DFT results

r²SCAN run on TaWSe₄ [Pmmn, no. 59] (remark: doubtful) finished: density of states within about 0.4 eV of the Fermi level = 0.415 states/eV per atom
PBE run on TaWSi₄ (100) surface [C2/m, no. 12], t_film = 8.0 Å finished: density of states within about 0.2 eV of the Fermi level = 0.596 states/eV per atom
r²SCAN run on Ga2AlAs3 [Cc] finished: volume = 22.8 Å³ per atom
PBEsol run on GeSiC₂ [P6₃mc, no. 186] finished: calculated widest gap near the Fermi level = 2.236 eV, calculated gap between filled and empty levels = 2.236 eV
PBEsol run on Ru₂Si [Pnma, no. 62] finished: energy of formation = -0.43 eV per atom
HSE06@PBE run on K2Na2SiGeAs4 [C2] finished: calculated band gap = 1.36 eV
LDA run on Sc₃InN₄ (100) surface [I4/mmm, no. 139], t_film = 11.3 Å finished: ionization potential = 4.31 eV
rSCAN run on WSSe, neutral S vacancy in a sheet, supercell size: 36 atoms (remark: doubtful) finished: electron affinity = 4.51 eV
LDA run on rock-salt InP [Fm-3m], (001) surface, 5.5 Å film (remark: doubtful: it includes the strain energy of another functional's geometry) finished: surface energy = 0.60 J/m² [expt.: InP (F-43m): surface energy = 0.86 J/m² (single crystal, (110) face, indentation bend fracture)]
PBEsol run on galena (lead sulphide) [Fm3̄m, no. 225], (110) slab, t_film = 4.2 Å finished: surface energy = 0.28 J/m²
PBEsol run on InTl2GaSe4 [P2/m], (110) surface, 6.8 Å film finished: mean distance to the nearest neighbour = 2.631 Å, distance between the film's outermost nuclei = 6.093 Å, shortest distance between two atoms = 2.424 Å
CHGNet 0.3.0 (machine-learned potential) run on alpha-sodium trioxovanadate(V) [C2/c, no. 15], (001) slab, t_film = 5.6 Å finished: surface energy = 0.29 J/m²
PBE run on CaMgSi, (010) film, about 9 Å thick, with Na for the outermost Mg finished: work function = 2.97 eV
PBE+D3 run on zinc-blende cadmium(II) oxide (110) surface, t_film = 10.9 Å finished: electron affinity = 5.02 eV
PBE run on calcium fluoride hydride (110) surface [F4̄3m, no. 216], t_film = 11.5 Å finished: ionization potential = 4.86 eV
RPBE run on C49 titanium disilicide (100) surface [Cmcm, no. 63], t_film = 5.3 Å finished: work function = 4.37 eV [expt.: TiSi2 (Fddd): work function = 4 eV (approximate mid-value of reported values)]
PBEsol run on YScTa₂O₈ [P2, no. 3] finished: density = 7.148 g/cm³, mean distance to the nearest neighbour = 1.965 Å, lattice constant a = 4.961 Å, lattice constant b = 5.652 Å, lattice constant c = 5.178 Å, β of the conventional cell = 93.41 °
PBE run on M'-yttrium orthotantalate, neutral Ta vacancy, supercell size: 24 atoms finished: mean outward shift of the defect site's first shell of neighbours = 0.182 Å, largest shift of a host atom = 0.311 Å
PBE run on ScAg₂ (110) surface [I4/mmm, no. 139], t_film = 7.6 Å finished: surface energy = 1.07 J/m²
SCAN run on Ge₂SeS, sheet finished: ionization potential = 4.48 eV
PBE run on Hf4Sn2SiGeO16 [P-4m2] finished: hole mass (harmonic mean over directions) = 1.544 m_e
AM05 run on orthorhombic magnesium silicon nitride [Pna2₁, no. 33] finished: calculated band gap = 4.18 eV [expt.: band gap = 5.6 eV (wurtzite-type superstructure, orthorhombic, powder, X-ray absorption and emission spectroscopy)]
r²SCAN run on ScSbGe₂Se₅ [P3m1, no. 156] finished: hole mass (harmonic mean over directions) = 0.491 m_e
PBE run on In5GaP6 [P31m], (10-10) surface, 18.7 Å film finished: calculated band gap = 0.96 eV